At the GGA-PBEsol level, hexagonal NiSe(10-10) surface (12.7 Å film) shows a DOS within ~0.2 eV of EF of 0.658 states/eV per atom.
Measurements on GaP (zincblende, F-43m) find an electron affinity of 3.65 eV (300 K). At the PBEsol+SOC level, wurtzite GaP(10-10) surface (10.0 Å film) shows an E_vac − E_CBM of 3.89 eV.
At the vdW-DF-C09 level, orthorhombic NbTiO4(0 1 0) surface in Cmmm (10.2 Å film) shows an E_surf of 0.99 J/m2.
At the SevenNet-l3i5 (machine-learned potential) level, triclinic TiGeSi2N4O2 in P1 shows an atomic volume of 13.7 Å³ per atom.
At the PBE+D3(BJ) level, a 2D sheet of tetragonal PbF4 in I4/mmm (3 layers) shows an effective mass of electrons of 0.83 m_e.
According to GGA-PBE, orthorhombic RhTe2(1 0 0) surface in Pnnm (13.5 Å film) (remark: doubtful: it includes the strain energy of another functional's geometry) has an E_surf of 0.81 J/m2.
According to GGA-PBEsol, neutral antisite zirconium on the titanium sublattice (Zr_Ti) (site 2 of 2) in monoclinic Ti2ZrHfO8 in P2 (24-atom cell, from the pure elements) has a defect formation energy of -1.11 eV.
According to r²SCAN, half-Heusler CoZrSb in F-43m has an atomic volume of 18.6 Å³ per atom.
According to r²SCAN, orthorhombic FeB4(0 1 0) surface (5.3 Å film) has a total magnetic moment per atom of 0.21 μ_B/atom.
At the GGA-PBEsol level, trigonal W3Ta2C2N3 in P3m1 shows a DOS within ~0.4 eV of EF of 0.175 states/eV per atom.
At the PBE+D3(BJ) level, Se substituting for Br in CuBrI in P-4m2 (1 in 8) shows a substitution energy of 1.32 eV.
At the GGA-PBEsol level, a zinc atom occupying an iron lattice site (Zn_Fe) in rhombohedral AlFeBi2O6 in R3 (1 in 4) (remark: not the ground state) shows an a-axis lattice constant of 5.468 angstrom, a cell length c of 13.51 angstrom, an average distance from the impurity site to the 6 nearest atoms of 2.106 angstrom and a volumetric strain based on volume per atom of -0.543 %.
Experiment gives AlCo (Pm-3m) a band gap of 0 eV (metallic, no gap). According to r²SCAN, rhombohedral AlCo in R-3m has a theoretical bandgap of 0.00 eV.
At the GGA-PBE level, a phosphorus atom occupying a silicon lattice site (P_Si) (site 7 of 8) in trigonal GeSi2 in P3m1 (3.12% P) shows a theoretical E_gap (HOMO-LUMO) of 0.000 eV.
Experimentally, YN (Fm-3m) has a = 4.894 Å (diffraction) and a density of 5.9 g/cm³ (cubic, theoretical density). According to GGA-PBE, B1 YN has an a-axis lattice constant of 4.896 angstrom, a calculated density of 5.823 g/cm3, a mean nearest-neighbour distance of 2.448 angstrom and a separation of the closest pair of atoms of 2.448 angstrom.
At the rSCAN level, a neutral H interstitial in W in Im-3m (32-atom cell) shows a DOS within ~0.4 eV of EF of 0.427 states/eV per atom.
According to HSEsol, an indium atom occupying a cadmium lattice site (In_Cd) in sphalerite-type CdSe (1 in 16) has a theoretical E_gap (HOMO-LUMO) of 0.000 eV and a highest spin moment of any atom of 0.060 Bohr magnetons.
When SiO2 (amorphous) is measured, the ionisation energy is 9.4 eV. According to vdW-DF, α-quartz SiO2(0001) surface in P3_221 (5.5 Å film) has an ionisation energy of 8.53 eV.
According to WC, a neutral zinc monovacancy (V_Zn) in tetragonal ZnCdSe2 in P-4m2 (under +3% of biaxial strain in the (001) plane, 32-atom cell) (remark: doubtful: the moment doesn't fit the electron count, so bands are partly filled on this k-mesh) has a net spin magnetization integrated over the cell of 0.888 Bohr magnetons and a highest spin moment of any atom of 0.127 Bohr magnetons.
According to LAK, a germanium atom occupying an antimony lattice site (Ge_Sb) in trigonal Mg2CaSb2 in P-3m1 (16.7% Ge) has a theoretical widest band gap in the vicinity of the Fermi level of 1.140 eV and a theoretical E_gap (HOMO-LUMO) of 0.000 eV.
Experiment gives PbTe (cubic, Fm-3m) an electron affinity of 4.6 eV (298 K). According to WC, the (001) surface of rock-salt PbTe in Fm-3m (9.7 Å film) has an E_vac − E_CBM of 3.80 eV.
At the PBE+D3 level, cubic BiK3 shows a theoretical bandgap of 0.27 eV.
According to GGA-PBEsol, triclinic Si6GeC3Sn2 in P1 has a bulk modulus of 85 GPa.
At the r²SCAN level, orthorhombic YLu2N3(0 1 0) surface in Immm (4.8 Å film) shows an E_vac − E_CBM of 2.03 eV.